DFT results

Task: estimate the PBEsol+DMFT result for a (001)-oriented surface of tetragonal Co₂Ni [I4₁/amd, No. 141] (slab thickness = 5.2 Å).
Answer: max. long-lived d moment (PM state) 1.593 μB and largest equal-time local magnetic moment of any d shell 1.859 μB

Q: What does r2SCAN+D3(BJ) give for Nb2Sn4S6Se5Cl [P3m1] (far pair)?
A: The unit-cell parameter a is 7.285 angstrom, the cell length c is 18.22 angstrom and the minimum distance between the two chlorine atoms is 5.146 angstrom.

Task: estimate the DD-PBE0 result for alpha-vanadium pentoxide [Pmmn, No. 59].
Answer: calculated widest DOS gap near the Fermi level EF 3.242 eV and calculated HOMO-LUMO gap 3.242 eV
When V2O5 (Pmmn) is measured, the band gap is 2.4 eV.

Q: What does DFT (PBEsol) give for monoclinic Ta₃SiGe₅ [C2, No. 5]?
A: The near-Fermi-level density of states (DOS, window half-width ≈ 0.4 eV) is 0.317 states/eV per atom, the Hill-averaged shear modulus GH is 122.1 GPa, the isotropic Young's modulus in the Voigt–Reuss–Hill (VRH) scheme is 295.9 GPa, the maximum zone-centre vibrational frequency of the computational cell is 355.4 1/cm, the mixing energy relative to TaSi₂ and TaGe₂ in the P6422 structure is 10.56 meV per atom and the ν_VRH is 0.211.

Task: estimate the DFT (r2SCAN) result for a (001)-oriented surface of wolframite-type nickel molybdate [P2/c, No. 13] (slab thickness = 9.7 Å) (remark: not the ground state; doubtful: it includes the strain energy of another functional's geometry).
Answer: surface energy σ 1.15 J m-2

Task: estimate the DFT (r2SCAN) result for antimony replacing palladium in B2 PdCu (1 of 16 replaced).
Answer: unit-cell parameter a 2.992 angstrom, average of the 8 shortest interatomic distances from the doping site 2.657 angstrom and volume change per atom 1.194 %

Task: estimate the HISS result for Ca2V2O7 [C2/m].
Answer: calculated minimum direct band gap 5.817 eV
As measured, Ca2V2O7 (P-1) has a band gap of 2.67 eV (powder, UV-visible absorption edge).

Q: What does SCAN give for tetragonal ScHfPd₆ [P4/mmm, No. 123]?
A: The near-Fermi-level density of states (DOS, window half-width ≈ 0.4 eV) is 0.444 states/eV per atom.